crystal & symmetry & case & functional & remark & calculated band gap [eV] & measured \\
\hline
NbRu₃(0001) surface & P6₃/mmc, no. 194 & 8.7-Å-thick slab & HSE06 hybrid DFT & - & 0.00 & bulk NbRu3 (phase not stated): band gap 0 eV (a metal, no gap) \\
Cr₄SnS₈ & F4̄3m, no. 216 & - & HSE06 hybrid DFT & doubtful & 0.39 & - \\
HfZrBi(001) surface & Pnma, no. 62 & 14.2-Å-thick slab & BLYP & - & 0.00 & - \\
BaIrGe(100) surface & P4/nmm, no. 129 & 8.4-Å-thick slab & HSE06 hybrid DFT & - & 0.00 & - \\
Pb₄ZnSnHg₂Te₈ & C2/m, no. 12 & - & GGA-PBEsol & - & 0.00 & - \\
YbNi2Ge2 & I4/mmm & - & HSE06 hybrid DFT & - & 0.00 & band gap 0 eV (a metal, no gap) \\
PdNiAuIn2 & P3m1 & (11-20) surface, 6.5 Å film & r2SCAN+rVV10 & - & 0.00 & - \\
Rh₅Cu(101) surface & P4/mmm, no. 123 & 10.4-Å-thick slab & HSEsol & - & 0.00 & - \\
CrB-type YGe & Cmcm & (110) surface, 7.9 Å film & r2SCAN meta-GGA & - & 0.00 & bulk YGe (Cmcm): band gap 0 eV (metallic, no gap) \\
TaRu₃ & Pm3̄m, no. 221 & - & optB88-vdW & - & 0.00 & - \\
ordered YTe₀.₅S₀.₅(112̄0) surface & R3m, no. 160 & 4.0-Å-thick slab & MS-PBEl & - & 0.00 & - \\
FeCo₄(101̄0) surface & P3̄m1, no. 164 & 8.5-Å-thick slab & HSE06 hybrid DFT & - & 0.00 & - \\
V4InC2As & P-6m2 & - & HISS & - & 0.00 & - \\
Sc₄SnBiN₂(112̄0) surface & P6̄m2, no. 187 & 5.0-Å-thick slab & HSE06 hybrid DFT & - & 0.00 & - \\
Ti₄Nb₃ & I4/mmm, no. 139 & - & HSE06 hybrid DFT & - & 0.00 & - \\
LaPbSbO₆(112̄0) surface & P312, no. 149 & 5.5-Å-thick slab & HISS & - & 3.87 & - \\
V₄WIr₅(110) surface & P4/mmm, no. 123 & 3.9-Å-thick slab & GGA-PBEsol & - & 0.00 & - \\
ErTiGe & P4/nmm, no. 129 & - & HISS & - & 0.00 & - \\
GeS & P6₃mc, no. 186 & two-dimensional (2D) nanosheet, 3-layer & HISS & - & 0.67 & GeS (Pnma): band gap 1.6 eV (nanostructure, 60 layers, absorption edge) \\
Ca₂LaGa₆(101̄0) surface & P6/mmm, no. 191 & 19.1-Å-thick slab & HSE06 hybrid DFT & - & 0.00 & - \\
Fe₆Co₂N & - & thin film exposing the (101) face, ≈8-Å-thick layer with the outermost Co substituted by Ni, indices in the ordered crystal's lattice basis & PBEsol+DMFT & - & 0.00 & - \\
Pb₃Sn₂Se₂Te₃ & R3m, no. 160 & - & HSEsol & - & 0.52 & - \\
ZrAuAl2 & - & (001) film, about 13 Å thick (on the ordered crystal's own axes), with In for the outermost Al & TM & - & 0.00 & - \\
Mg₆Y₂Zr(101̄0) surface & P6/mmm, no. 191 & 7.7-Å-thick slab & v2-sregTM & - & 0.00 & - \\
α-PbO₂(010) surface & Pbcn, no. 60 & 5.9-Å-thick slab & GGA-PBEsol & - & 0.48 & bulk PbO2 (β, P42/mnm): optical gap 1.7 eV \\
BiSeI & P2₁/m, no. 11 & two-dimensional (2D) nanosheet, 3-layer & r2SCAN+D3(BJ) & - & 1.71 & bulk BiSeI (Pnma): optical gap 1.28 eV (optical absorption) \\
Ta₂NbRu₂Cu & P4mm, no. 99 & - & HSE06 hybrid DFT & - & 0.00 & - \\
Zr₃TaW₈ & P3m1, no. 156 & - & HISS & - & 0.00 & - \\
CoPtNi₃(112̄0) surface & R3m, no. 160 & 7.7-Å-thick slab & HSEsol & - & 0.00 & - \\
La₅NiTe₂ & Pbam, no. 55 & - & DFT-LDA & - & 0.00 & - \\
HfVGa & - & thin film exposing the (100) face, ≈9-Å-thick layer with the outermost Ga substituted by In, indices in the ordered crystal's lattice basis & HSE12s & - & 0.00 & - \\
Fe₆MnCo₂ & R3̄, no. 148 & - & DFT-LDA & - & 0.00 & - \\